DFT results

rutile tin(IV) oxide, -1% biaxial strain in the (001) plane
functional: MS2
me*: 0.19 m0
measured: unstrained SnO2 (P42/mnm): electron mass = 0.3 m_e (density-of-states)

MgPd (space group Pm-3m), on the lattice of MgAu
functional: optB88-vdW
calculated band-gap energy: 0.0 eV

YPS4 (space group I-4)
functional: PET-OMat-S+D3(BJ) (machine-learned potential)
C44: 19.07 GPa
polycrystalline Poisson's ratio ν (Hill average): 0.261
longitudinal wave speed cL in a polycrystal: 4.088 km s⁻¹
polycrystalline transverse sound velocity: 2.324 km s⁻¹
ΘD (elastic): 273.4 K

cubic tripotassium antimonide (space group Fm-3m)
functional: PBEsol
minimum optical phonon frequency ω_min at the Γ point (imaginary modes negative): 61.95 cm⁻¹

HfGeO4 (hafnium germanate) (space group I41/a)
functional: PET-OMAD-S (machine-learned potential)
remark: without LO-TO splitting
ω_max(Γ): 766 cm⁻¹

Li2CN2 (space group I4/mmm), -1.5% biaxial strain in the (001) plane
functional: r2SCAN
me*: 0.70 m0

rock-salt rubidium bromide (space group Fm-3m), at 3 GPa
functional: PET-OMAD-S (machine-learned potential)
Hill shear modulus: 8.33 GPa
VRH Young's modulus: 22.77 GPa
C11: 70.00 GPa
C12: 7.40 GPa
C44: 1.88 GPa
polycrystalline Poisson's ratio ν (Hill average): 0.366
measured: RbBr (NaCl structure, Fm-3m) at ambient pressure: shear modulus = 6.46 GPa (polycrystal, 298 K, Voigt-Reuss-Hill average of single-crystal constants, from single-crystal elastic constants), Young's modulus = 16.71 GPa (polycrystal, 298 K, Voigt-Reuss-Hill average of single-crystal constants, from single-crystal elastic constants), C11 = 31.6 GPa (298 K, adiabatic), Poisson's ratio = 0.298 (polycrystal, 298 K, Voigt-Reuss-Hill average of single-crystal constants, from single-crystal elastic constants); RbBr (cubic, Fm-3m) at ambient pressure: C12 = 5 GPa (single crystal, 300 K); RbBr (rock-salt, Fm-3m) at ambient pressure: C44 = 3.9 GPa (single crystal, 300 K)

MgCdTe2 (space group Cm)
functional: PBEsol
polycrystalline transverse sound velocity: 1.589 km s⁻¹
ΘD (elastic): 164.6 K

NaZnAs (space group P4/nmm)
functional: HSE06
calculated band-gap energy: 1.2 eV

Os (osmium) (space group P63/mmc)
functional: r2SCAN
atomic volume: 14 Å3/atom
measured: volume = 13.99 Å³/atom (diffraction)

cubic zinc monosulfide, -3% biaxial strain in the (001) plane
functional: GW (G₀W₀@PBE)
calculated minimum direct band gap: 3.397 eV
measured: unstrained ZnS (F-43m): band gap = 3.7 eV (295 K, optical transmission)

delta-tungsten monocarbide, +1% biaxial strain in the (0001) plane
functional: PBE
remark: without LO-TO splitting
ω_max(Γ): 596 cm⁻¹

delafossite silver indium oxide, +0.5% biaxial strain in the (0001) plane
functional: PBE
calculated band-gap energy: 0.2 eV
measured: unstrained AgInO2 (α, delafossite, R-3m): band gap = 1.9 eV

WVN2 (space group Imm2)
functional: RPBE
near-Fermi-level density of states (DOS, window half-width ≈ 0.2 eV): 0.543 states/eV per atom
average band velocity magnitude at EF: 3.732 10⁵ m/s

4H-metallic silver, at 7.5 GPa
functional: LDA
atomic volume: 16 Å3/atom
measured: Ag (P63/mmc) at ambient pressure: volume = 18.04 Å³/atom (diffraction)

ZnSiN2 (space group R3m)
functional: r²SCAN+D4
calculated band-gap energy: 1.2 eV

ZrHfCAs (space group P3m1)
functional: RPBE
near-Fermi-level density of states (DOS, window half-width ≈ 0.2 eV): 0.680 states/eV per atom
average band velocity magnitude at EF: 2.967 10⁵ m/s

Ge2Si (space group I41/amd)
functional: PBEsol
Hill shear modulus: 54.87 GPa
VRH Young's modulus: 133.0 GPa
C11: 158.6 GPa
C12: 23.24 GPa
C13: 49.74 GPa

rock-salt muriate of potash (space group Fm-3m), at 2 GPa
functional: PBEsol
C44: 5.42 GPa
polycrystalline Poisson's ratio ν (Hill average): 0.319
longitudinal wave speed cL in a polycrystal: 4.438 km s⁻¹
polycrystalline transverse sound velocity: 2.286 km s⁻¹
ΘD (elastic): 251.1 K
measured: KCl (Fm-3m) at ambient pressure: Poisson's ratio = 0.279 (295 K, Voigt-Reuss-Hill average of measured elastic constants), transverse speed of sound = 2.17 km/s (from the shear modulus and density), Debye temperature = 230 K (approximate); KCl (sylvite, Fm-3m) at ambient pressure: C44 = 6.42 GPa (single crystal, bending and torsion), longitudinal speed of sound = 4.11 km/s (polycrystal, pore-free evaporite rock, mean value)

MgSe (magnesium selenide) (space group Cmc21)
functional: PBEsol
bulk elastic modulus: 48 GPa
measured: MgSe (Fm-3m): bulk modulus = 62.8 GPa (powder, energy-dispersive X-ray diffraction under pressure)

NbTaC2 (space group P4/mmm)
functional: PBE
remark: without LO-TO splitting
ω_max(Γ): 596 cm⁻¹

CdAl2O4 (cadmium aluminum oxide) (space group Fd-3m), on the lattice of ZnAl2O4
functional: PBEsol
Hill shear modulus: 54.88 GPa
VRH Young's modulus: 154.8 GPa
C11: 323.8 GPa
C12: 271.8 GPa
C44: 90.03 GPa

NbTaN2 (space group Pmm2)
functional: PET-OMat-S (machine-learned potential)
Hill shear modulus: 219.9 GPa
VRH Young's modulus: 540.2 GPa
polycrystalline Poisson's ratio ν (Hill average): 0.228
longitudinal wave speed cL in a polycrystal: 7.415 km s⁻¹
polycrystalline transverse sound velocity: 4.400 km s⁻¹
ΘD (elastic): 651.7 K

antifluorite disodium telluride, -2% uniaxial strain along [001]
functional: PBEsol
longitudinal wave speed cL in a polycrystal: 3.441 km s⁻¹
polycrystalline transverse sound velocity: 1.934 km s⁻¹
ΘD (elastic): 202.8 K